Computed values

In the lab, ZnTe (P63mc) shows a band gap of 2.3 eV (nanostructure, micro-photoluminescence of single nanowires at room temperature). Within HSEsol, hexagonal ZnTe (space group P63mc) (+1.5% biaxial strain in the (10-10) plane) is found to have a calculated smallest direct gap of 1.926 eV. Within LC-ωPBE, B4CO4 (space group I-4) (at 2.5 GPa) is found to have a calculated smallest direct gap of 12.98 eV. Within DD-r2SCANH+SOC, CsCaTlF4 (space group I4mm) is found to have a calculated smallest direct gap of 7.395 eV. Sn2Cd3S3Se2 (space group R3m) (at 2 GPa) was studied in optB88-vdW (remark: doubtful: the gap is so narrow that the bands may be crossed or inverted), where its calculated smallest direct gap equals 0.687 eV.